{"compound": "Ba2TiGeO6", "space_group": "P4/mmm, No. 123", "method": "GW (G0W0 from HSE06)", "computed band-gap energy [eV]": 4.21}
{"compound": "Sn8Pb", "space_group": "I4/mmm", "method": "r2SCAN+SOC", "computed band-gap energy [eV]": 0.00}
{"compound": "Hf2Ti2Mn3Ir", "space_group": "Pmmm", "method": "BEEF-vdW", "DOS near EF (about ±0.2 eV) [states/eV per atom]": 0.770, "spin polarization near the Fermi level [%]": -47.29, "largest on-site spin moment [μB]": 0.574}
{"compound": "C18H12ClN3O3", "space_group": "P-1, No. 2", "system": "under 2 GPa", "method": "HSE06+D3(BJ)", "remark": "doubtful: the cell isn't fully relaxed", "computed min. direct gap [eV]": 3.013}
{"compound": "Nb5AlC2", "space_group": "P-6m2, No. 187", "method": "PET-OMat-S (machine-learned potential)", "softest optical mode frequency at q = 0 (negative if unstable) [1/cm]": -46.33}
{"compound": "Pt6InSb", "space_group": "P4/mmm, No. 123", "method": "TPSS", "DOS near EF (about ±0.2 eV) [states/eV per atom]": 0.369}
{"compound": "Ti3Cu4", "space_group": "I4/mmm", "system": "+1.5% uniaxial strain along [110]", "experiment": "unstrained Ti3Cu4 (I4/mmm): volume = 13.86 Å³/atom (diffraction)", "method": "DFT (PBEsol)", "cell volume per atom [Å³ per atom]": 13.5}
{"compound": "MnNb2O6", "space_group": "P42/mnm", "system": "on the lattice of CuNb2O6", "method": "HSE06 hybrid DFT", "mean nearest-neighbour distance [Å]": 1.975, "avg. NN distance at the Mn site (6 neighbors) [Å]": 2.129}